Crystal; Space group; Theory; Lattice parameter a [Å]; c [Å]; ρ [g/cm^3]; Mean NN distance [Å]; experimental value
Lu6WO12; R-3; HSE06; 9.648; 9.172; 9.605; 2.070; a = 9.618, c = 9.145 Å (powder)